DFT results

Calculations on monoclinic Cu4HfGeO8 [C2/m, monoclinic] with DFT (r2SCAN) yield a density of states within about 0.4 eV of the Fermi energy of 0.392 states/eV per atom, a spin polarisation in the vicinity of the Fermi level of -87.05 % and a largest on-site spin moment of 0.753 Bohr magnetons.

Calculations on C7H7BrN2S [P-1] (at 2 GPa) with optPBE-vdW yield a volume of 10.7 A^3/atom. Experiment gives C7H7BrN2S (P-1) at ambient pressure a volume of 11.90 Å³/atom (100 K, diffraction).

Calculations on tetragonal IrTi4Al5 [P4/mmm, tetragonal] with DFT (r2SCAN) yield a volume of 15.7 A^3/atom.

With MACE-MPA-0 (machine-learned potential), we obtain for tetragonal Mn4FePtCo4 [P4mm, tetragonal] a volume of 12.2 A^3/atom.

With hybrid DFT (HSE06), we obtain for orthorhombic silver metasilicate [P212121, orthorhombic] (+1.6% [010] uniaxial strain) a calculated lowest direct bandgap of 2.107 eV.

Calculations on PbTiAs2O8 [C2/m] with WC (remark: doubtful) yield a hole conductivity effective mass (directional harmonic mean) of 2.295 m_e.

With PET-OMat-S (machine-learned potential), we obtain for BaPb3 [R-3m] (-0.8% biaxial strain in the (0001) plane) a volume of 34.5 A^3/atom.

With DFT-PBEsol, we obtain for hexagonal SrAuP [P-6m2, hexagonal] a density of states within about 0.2 eV of the Fermi energy of 0.217 states/eV per atom.

Calculations on tetragonal BaAl4 [I4/mmm, tetragonal] (under biaxial strain of +0.75% in the (001) plane) with DFT (r2SCAN) (remark: without LO-TO splitting) yield a highest Γ-point phonon frequency of 328 cm-1.

With hybrid DFT (HSE06), we obtain for monoclinic LaYRe2CSi2 [Cm, monoclinic] (with the lattice vectors of LaYFe2CSi2) a density of states within about 0.2 eV of the Fermi energy of 0.399 states/eV per atom.

With BEEF-vdW, we obtain for trigonal Cu7Si2 [P-3m1, trigonal] a volume of 12.3 A^3/atom.

With hybrid DFT (HSE06), we obtain for MgLa2SnO6 [R-3] an enthalpy of formation of -2.93 eV atom⁻¹.

With WC, we obtain for Ag2SrSnSe4 [I-42m] a volume of 26.4 A^3/atom.

Calculations on orthorhombic LaCu4In [Cmmm, orthorhombic] (with the lattice vectors of LaPd4In) with DFT-PBEsol yield a spectral reflectance at 589 nm of 55.26 %, a real part of the complex refractive index at 589 nm of 1.899, an Im(ñ) at 589 nm of 2.928, a real part of the complex refractive index at 193 nm of 0.935 and an Im(ñ) at 193 nm of 1.820.

Calculations on hexagonal Y3AuIn5 [P-62m, hexagonal] with DFT (r2SCAN) yield a volume of 24.6 A^3/atom.

With DFT-PBEsol, we obtain for TiPtSi [Pnma] an enthalpy of formation of -1.08 eV atom⁻¹.

Calculations on rhombohedral Cd7S2SeTe4 [R3m, rhombohedral] with DFT-PBEsol yield a density of states within about 0.4 eV of the Fermi energy of 0.275 states/eV per atom.

With MACE-MPA-0 (machine-learned potential), we obtain for hexagonal NiGaO3 [P63/mmc, hexagonal] a volume of 10.5 A^3/atom.

With rev-vdW-DF2, we obtain for trigonal WVSSe3 [P3m1, trigonal] a density of states within about 0.2 eV of the Fermi energy of 0.544 states/eV per atom.

Calculations on tetragonal CrPt12Sn3 [P4/mmm, tetragonal] with SevenNet-l3i5 (machine-learned potential) (remark: without LO-TO splitting) yield a highest Γ-point phonon frequency of 227 cm-1.

With MS2, we obtain for L12 Pt3In a volume of 15.8 A^3/atom. Experimentally, it has a volume of 15.86 Å³/atom (diffraction).

With DFT (LDA), we obtain for trigonal MgPb3Sn2Se6 [P3m1, trigonal] (+1% [11-20] uniaxial strain) a strain energy Es of 0.562 meV atom⁻¹ and an applied uniaxial stress (σ > 0 for tension) of 0.676 GPa.

With DFT (r2SCAN), we obtain for orthorhombic Pd6CoPtNi4 [Amm2, orthorhombic] a density of states within about 0.4 eV of the Fermi energy of 1.010 states/eV per atom, a spin polarisation in the vicinity of the Fermi level of -64.04 % and a largest on-site spin moment of 2.281 Bohr magnetons.

Calculations on orthorhombic ScGeSe3 [Cmc21, orthorhombic] with r2SCAN+rVV10 yield a density of states within about 0.2 eV of the Fermi energy of 0.235 states/eV per atom.

Calculations on Fe3GaN [Cmcm] (+1% biaxial strain in the (001) plane) with DFT-PBEsol yield a density of states within about 0.2 eV of the Fermi energy of 0.845 states/eV per atom, a spin polarisation in the vicinity of the Fermi level of -54.98 %, a largest on-site spin moment of 1.809 Bohr magnetons, a strain energy Es of 2.018 meV atom⁻¹ and an average in-plane stress (tensile positive) of 2.990 GPa.

Calculations on rhombohedral Pb4CdSe2Te3 [R3m, rhombohedral] with DFT-PBEsol yield an effective mass of electrons of 0.16 m_e.

With DFT (r2SCAN), we obtain for orthorhombic Ga2B4N3As3 [Amm2, orthorhombic] a calculated VBM–CBM gap of 0.71 eV.

Calculations on trigonal Nb2Ti3Mo4 [P-3m1, trigonal] with TM yield a density of states within about 0.2 eV of the Fermi energy of 1.087 states/eV per atom.

Calculations on tetragonal Ce2Co2PbGeH2 [P4mm, tetragonal] with SevenNet-l3i5 (machine-learned potential) yield an enthalpy of formation of -0.43 eV atom⁻¹.

With DD-r2SCANH, we obtain for LuGaCl6 [C2] (on the lattice of InGaCl6) a calculated VBM–CBM gap of 6.67 eV.

With HSEsol, we obtain for Cr2Ga2SeS5 [Cm] (spins ferromagnetic) a calculated VBM–CBM gap of 1.70 eV.

With vdW-DF3-opt1, we obtain for tetragonal KGaSe2 [I-42d, tetragonal] (with the lattice vectors of KInSe2) (remark: doubtful: it relaxed to a cell whose proportions differ from the given one's by over 8%) an effective mass of electrons of 0.27 m_e.